triclinic Ca16HfGe15O48 (P-1, no. 2) by r2SCANh → calculated band gap with spin-orbit coupling 4.01 eV, density 5.34 g/cm³, energy above competing phases 64 meV/atom
tetragonal ordered Mg0.25Zn0.75Te (I-42m, no. 121) by r2SCAN+rVV10 → density 5.15 g/cm³, energy above competing phases 13 meV/atom, cohesive energy 2.74 eV/atom
Sr6Ru3O14 (P3) by r2SCAN+rVV10 → largest atomic moment 1.55 μB, magnetisation 0.00 T, lead of parallel spins over the best other order -14 meV per magnetic atom
(310) tetragonal ordered Ag2Te0.5Se2.5 surface (I4/m, no. 87) by r2SCAN → surface energy 0.28 J/m²
tetragonal ordered RaHf0.125Zr0.875O3 (I4/mmm, no. 139) by r2SCAN → bulk modulus 161 GPa
orthorhombic La2Pd4Al3 (Cmce, no. 64) by PBEsol → net magnetic moment 0.00 μB per atom
(100) cubic Co5O8 surface (F-43m, no. 216) by RPBE → adsorption energy of H by RPBE -0.94 eV, adsorption energy of OOH by RPBE 3.786 eV, adsorption energy of H less that of OOH by RPBE -4.73 eV
triclinic La11Au12AlBi16 (P1, no. 1) by HSEsol → volume 26.8 Å³ per atom
V3Ru4Si (R-3m), (11-26) surface by r2SCAN → surface energy 2.81 J/m²
Sc2Pt (Pnma) by r2SCAN → density 7.75 g/cm³, energy above competing phases -56 meV/atom, cohesive energy 5.63 eV/atom, states at Fermi level 0.96 per eV per atom
(01-12) trigonal ScTi2N2 surface (P-3m1, no. 164) by r2SCAN+rVV10 → work function 3.17 eV
orthorhombic K2UOS3 (Immm, no. 71) by r2SCAN → net magnetic moment 0.00 μB per atom
(103) tetragonal AgZn2BO4 surface (I-42m, no. 121) by r2SCAN+rVV10 → surface energy 1.22 J/m²
Na2Pb3S4 (R-3m), (0001) surface by r2SCAN+rVV10 → ionization potential 2.81 eV
tetragonal Sr4Ti3O10 (I4/mmm, no. 139) by G0W0 from r2SCAN (with r2SCAN's spin-orbit coupling added) → calculated least direct gap by G0W0 with spin-orbit coupling 4.09 eV, calculated excess of the least direct gap over the band gap by G0W0 with spin-orbit coupling 0.41 eV
Ba2Sn3O8 (C2/m) by r2SCAN for the defects, against the other code's G0W0 band edges → p-type doping limit above G0W0's valence-band top 1.52 eV, n-type doping limit below G0W0's conduction-band bottom -0.48 eV
tetragonal HfTi2Al4 (I4/mmm, no. 139) by r2SCAN → spin polarisation of the current, negative for the minority spin 0.00 %, lowest plasma frequency of any direction 3.22 eV, highest plasma frequency of any direction 3.27 eV, resistivity times mean free path 18.2 10⁻¹⁶ Ω m², resistivity times mean free path, along the best axis 17.3 10⁻¹⁶ Ω m², resistivity times mean free path, along the worst axis 20.3 10⁻¹⁶ Ω m²
rhombohedral Li3AgSn (R3m, no. 160) by r2SCAN+rVV10 → volume 17.2 Å³ per atom
(0001) rhombohedral gallium(III) selenide surface (R-3m, no. 166) by r2SCAN+D4 → surface energy 0.14 J/m²
1T-tantalum ditelluride (P-3m1, no. 164) by r2SCAN+D4 → net magnetic moment 0.00 μB per atom
monoclinic BaWN3 (P2_1/c, no. 14) by r2SCAN → electronic permittivity by r2SCAN 7.28
(10-17) rhombohedral ThSc2Fe9 surface (R-3m, no. 166) by r2SCAN → surface energy 2.08 J/m²
(100) orthorhombic calcium manganite surface (Pnma, no. 62) by HSE06, as a correction to r2SCAN → electron affinity by HSE06 5.05 eV, ionisation energy by HSE06 7.65 eV
orthorhombic RbCu2TaTe4 (Ama2, no. 40) by r2SCAN → formation energy -0.56 eV per atom
(100) monoclinic Cu2HgSnTe2Se2 surface (C2, no. 5) by RPBE (remark: relaxed again to a volume 10% larger than its try's) → adsorption energy of CO by RPBE -0.37 eV
HfTa3Si2 (Fmm2), (100) surface by r2SCAN → surface energy 2.63 J/m²
orthorhombic Tm2Ni4Ga3 (Cmce, no. 64) by r2SCAN → density 9.61 g/cm³, energy above competing phases 37 meV/atom, states at Fermi level 0.51 per eV per atom
CoGaAl (Pnma), (101) surface by r2SCAN → adsorption energy of H2O by r2SCAN -0.88 eV, adsorption energy of NH3 by r2SCAN -1.19 eV, adsorption energy of H2O less that of NH3 by r2SCAN 0.307 eV
CdSb2O6 (P42/mnm) by HSE06 → calculated least direct gap 2.21 eV, density 6.84 g/cm³, energy above competing phases 62 meV/atom
trigonal Mn2Fe7 (P-3m1, no. 164) by r2SCAN → density 7.39 g/cm³, energy above competing phases 104 meV/atom, cohesive energy 4.24 eV/atom, states at Fermi level 0.77 per eV per atom
Ti5TaC3 (C2/m) by r2SCAN → bulk modulus 158 GPa
monoclinic strontium iron tungstate (P2_1/c, no. 14) by r2SCAN → largest atomic moment 3.65 μB, magnetisation 0.38 T [experiment: ordered moment = 3.86 μB (for Fe, 10 K, neutron powder diffraction)]